Simulation summary

We ran rev-vdW-DF2 on a sheet of Sn2SSe in Amm2 (4 layers) (remark: doubtful) and found that its ionization potential is 4.53 eV.

We ran r²SCAN+rVV10 on a 2D form of rhombohedral Sb$_2$Se$_3$ (1 layer) and found that its ionization potential is 5.57 eV. When Sb2Se3 (orthorhombic, Pbnm setting, Pnma) is measured, the ionisation energy is 5.13 eV ((100) face, XPS valence band edge and secondary electron cut-off).